Computed values

HSE06 gives rhombohedral Sb$_{3}$Te$_{2}$ (R$\bar{3}$m) a V/N of 31.3 Å^3/atom.
r2SCAN gives B8 BaO (uniaxial [1$\bar{1}$00] strain of -1.2%) a V/N of 20.5 Å^3/atom.
PET-MAD-S 1.6 (machine-learned potential) gives tetragonal Mg$_{2}$Ti$_{2}$Au$_{2}$AgZn (P$\bar{4}$m2) a V/N of 16.9 Å^3/atom.
r2SCAN+D3(BJ) predicts that CsNaOsO4 (I-4) has a V/N of 22.8 Å^3/atom.
HSE06 gives orthorhombic LaInSb$_{2}$Te$_{6}$ (Imm2) a V/N of 33.5 Å^3/atom.
PET-OMAD-S+D3(BJ) (machine-learned potential) predicts that rhombohedral MgIn$_{2}$Se$_{4}$ (R$\bar{3}$m) has a V/N of 25.7 Å^3/atom.
rMS-RPBEl predicts that cubic Ba$_{3}$La (Fm$\bar{3}$m) has a V/N of 56.8 Å^3/atom.
HSE06 gives Al2B2P3As (P3m1) a V/N of 16.3 Å^3/atom.
PBEsol predicts that tetragonal BaSr$_{3}$Cl$_{4}$Br$_{4}$ (I4mm) has a V/N of 30.9 Å^3/atom.
AM05 gives cubic Sr$_{2}$AlNbO$_{6}$ (Fm$\bar{3}$m) a V/N of 11.7 Å^3/atom.
BEEF-vdW gives orthorhombic BaSrSnS$_{4}$ (Ama2) a V/N of 29.9 Å^3/atom.
MACE-MPA-0 (machine-learned potential) predicts that rhombohedral Rh$_{5}$Sn (R32) has a V/N of 14.8 Å^3/atom.
r2SCAN+D3(BJ) gives rhombohedral YZnNS (R$\bar{3}$m) a V/N of 17.4 Å^3/atom.
optB88-vdW gives tetragonal Ta$_{4}$Rh (I4/m) a V/N of 17.3 Å^3/atom.
MACE-MPA-0 (machine-learned potential) predicts that Sn5SiO12 (Cm) has a V/N of 16.7 Å^3/atom.
MACE-MPA-0+D3(BJ) (machine-learned potential) predicts that SrC$_{2}$-I (ε$_{biax}$ = -1.5% in the (001) plane) has a V/N of 18.0 Å^3/atom. In experiments on unstrained SrC2 (I4/mmm), the volume is 19.09 Å³/atom (diffraction).
optB86b-vdW predicts that trigonal Sr$_{3}$SSe$_{2}$ (P$\bar{3}$m1) (uniaxial [1$\bar{1}$00] strain of +0.5%) has a V/N of 29.3 Å^3/atom.
PBEsol predicts that Sn3GeSe4 (Cm) has a V/N of 30.4 Å^3/atom.
HSEsol predicts that triclinic YScHf$_{2}$Ag$_{2}$ (P$\bar{1}$) has a V/N of 21.6 Å^3/atom.
N12 gives beta-V$_{2}$N (P$\bar{3}$1m) a V/N of 10.1 Å^3/atom.
r2SCAN+D3(BJ) predicts that monoclinic GeBiTe$_{2}$Se (C2) has a V/N of 32.3 Å^3/atom.
MACE-MPA-0 (machine-learned potential) predicts that tetragonal Li$_{2}$MgCdAs$_{2}$ (P$\bar{4}$m2) has a V/N of 20.6 Å^3/atom.
PBEsol predicts that cubic La$_{2}$CuSi (Fm$\bar{3}$m) has a V/N of 23.8 Å^3/atom.
MS1 predicts that tetragonal SrPtSn$_{2}$Si (I4mm) has a V/N of 23.3 Å^3/atom.
PBEsol predicts that Pd4Pt4Ag (I4/mmm) has a V/N of 14.9 Å^3/atom.
r2SCAN gives hexagonal CaCu$_{2}$Si (P6$_{3}$/mmc) a V/N of 17.7 Å^3/atom.
r2SCAN predicts that NaAgF6 (R-3) has a V/N of 13.9 Å^3/atom.
PBEsol gives tetragonal InGa$_{2}$AlP$_{4}$ (I$\bar{4}$) a V/N of 21.4 Å^3/atom.
r2SCAN gives cubic Sn$_{3}$InO (Pm$\bar{3}$m) a V/N of 23.1 Å^3/atom.
LDA predicts that rhombohedral InAlSb$_{2}$ (R3m) (ε$_{biax}$ = -0.75% in the (0001) plane) has a V/N of 31.0 Å^3/atom.
PBEsol gives monoclinic LaY$_{3}$Pd$_{4}$O$_{10}$ (Pm) a V/N of 12.6 Å^3/atom.
r2SCAN0 gives monoclinic InGaAlVAs$_{4}$ (Pm) (uniaxial [100] strain of +1.6%) a V/N of 24.3 Å^3/atom.